First-principles data

crystal  space group  case  method  remark  result  experimental value
orthorhombic HfSe₅  Cmcm, no. 63  neutral Hf-site vacancy, 36-atom cell  HSE06+D3(BJ)  doubtful: the moment doesn't fit the electron count, so bands are partly filled on this k-mesh  calculated widest gap near the Fermi level 0.349 eV; calculated gap between filled and empty levels 0.000 eV; net spin moment of the cell 1 μB; largest spin moment on one atom 0.207 μB  -
orthorhombic As₄Cd₂Ge  Pnma, no. 62  vanadium incorporated on the Cd sublattice, 1 in 8  HSE06  doubtful: the k-points may have missed a band edge, or a crossing of bands  calculated widest gap near the Fermi level 0.879 eV; calculated gap between filled and empty levels 0.879 eV  -
triclinic Pt₄S₁₀Sn  P1̄, no. 2  In incorporated on the Pt sublattice (site 2 of 2), 1 in 8  r2SCAN  -  calculated widest gap near the Fermi level 0.891 eV; calculated gap between filled and empty levels 0.000 eV  -
Sr3SSe2  Immm  neutral Se-on-S antisite, 30-atom cell  PBEsol  -  calculated widest gap near the Fermi level 2.034 eV; calculated gap between filled and empty levels 2.034 eV  -
CaInVF6  P312  neutral F interstitial, 27-atom cell  CAM-B3LYP  doubtful  calculated widest gap near the Fermi level 3.186 eV  -
Ruddlesden-Popper Ba2ZrO4  I4/mmm  -  r2SCANh  -  calculated widest gap near the Fermi level 4.471 eV; calculated gap between filled and empty levels 4.471 eV  -
chalcopyrite silver indium ditelluride  -  -  sX-LDA  -  calculated widest gap near the Fermi level 0.747 eV; calculated gap between filled and empty levels 0.747 eV  band gap 0.96 eV
orthorhombic BeH₂O₂  P2₁2₁2₁, no. 19  -  HISS  -  calculated widest gap near the Fermi level 8.559 eV; calculated gap between filled and empty levels 8.559 eV  -
orthorhombic CdHg₄Te₈Zn₃  Cmm2, no. 35  Bi incorporated on the Zn sublattice (site 2 of 2), 1 in 6  r2SCAN+rVV10  -  calculated widest gap near the Fermi level 0.285 eV; calculated gap between filled and empty levels 0.000 eV  -
tetragonal AgBr₆Fr₂Lu  I4/mmm, no. 139  S incorporated on the Br sublattice, 1 in 18  r2SCAN  -  calculated widest gap near the Fermi level 3.150 eV; calculated gap between filled and empty levels 0.000 eV  -
Pt₃S₂Se₆V  -  Bi incorporated on the S sublattice (next to 3 Pt) in a sheet, 1 in 6  HSE06  -  calculated widest gap near the Fermi level 0.306 eV; calculated gap between filled and empty levels 0.234 eV; net spin moment of the cell 2.039 μB; largest spin moment on one atom 1.276 μB  -
triclinic La₂O₉W₂  P1̄, no. 2  Ti incorporated on the La sublattice (site 1 of 2), 1 in 4  HSE06  -  calculated widest gap near the Fermi level 2.356 eV; calculated gap between filled and empty levels 2.356 eV; net spin moment of the cell 1 μB; largest spin moment on one atom 0.755 μB  -
Mg2HgZnTe4  P3m1  -  HSE06  -  calculated widest gap near the Fermi level 1.350 eV; calculated gap between filled and empty levels 1.350 eV  -
MgO2  Pa-3  Be substituting for O, 3.12% Be  HSE06  -  calculated widest gap near the Fermi level 4.072 eV; calculated gap between filled and empty levels 4.072 eV  MgO2 (Pa-3): optical gap 4.41 eV (nanostructure, UV-Vis absorption)
cubic platinum dinitride  Pa3̄, no. 205  Nb incorporated on the Pt sublattice, 1 in 8  HSE06  -  calculated widest gap near the Fermi level 1.005 eV; calculated gap between filled and empty levels 1.005 eV; net spin moment of the cell 1 μB; largest spin moment on one atom 0.756 μB  -
stannite copper cadmium tin selenide  -  -  B1WC  -  calculated widest gap near the Fermi level 0.635 eV; calculated gap between filled and empty levels 0.635 eV  band gap 0.94 eV (stannite, 300 K, direct, average or recommended value)
Cs3GaP2  P21/c  Hg substituting for Ga (site 1 of 2), 1 in 8  HSE06  -  calculated widest gap near the Fermi level 1.094 eV; calculated gap between filled and empty levels 0.000 eV  -
rhombohedral AgOSeY  R3̄m, no. 166  -  r2SCANh  -  calculated widest gap near the Fermi level 1.638 eV; calculated gap between filled and empty levels 1.638 eV  -
monoclinic germanium disulphide  Pc, no. 7  Ir incorporated on the Ge sublattice (site 5 of 6), 1 in 12  HSE06  doubtful  calculated widest gap near the Fermi level 1.270 eV  undoped GeS2 (amorphous): optical gap 3.15 eV
calcium metagermanate perovskite  Pnma, no. 62  As incorporated on the O sublattice (5-fold site), 1 in 24  HISS  doubtful: the cell isn't fully relaxed  calculated widest gap near the Fermi level 2.630 eV; calculated gap between filled and empty levels 2.630 eV; net spin moment of the cell 1 μB; largest spin moment on one atom 0.390 μB  -
Rb3NaRu2O8  P-3m1  -  DD-r2SCANH  -  calculated widest gap near the Fermi level 4.329 eV; calculated gap between filled and empty levels 4.329 eV; largest spin moment on one atom 1.198 μB  -
chalcopyrite cadmium silicon diarsenide  -  Y incorporated on the Cd sublattice, 1 in 8  r2SCAN+D3(BJ)  doubtful: the moment doesn't fit the electron count, so bands are partly filled on this k-mesh  calculated widest gap near the Fermi level 1.231 eV; calculated gap between filled and empty levels 0.000 eV  undoped CdSiAs2 (chalcopyrite, I-42d): band gap 1.55 eV (298 K, direct)
monoclinic calcium metavanadate  C2/m, no. 12  Ti incorporated on the vanadium sublattice, 1 in 6  DD-PBE0  doubtful  calculated widest gap near the Fermi level 2.860 eV  -
orthorhombic CClLa₂N₃  Cmmm, no. 65  S incorporated on the Cl sublattice, 1 in 4  HSE06  doubtful: a missing or small moment may come from starting with too little spin, or none  calculated widest gap near the Fermi level 2.655 eV; calculated gap between filled and empty levels 0.000 eV; net spin moment of the cell 0.000 μB; largest spin moment on one atom 0.000 μB  -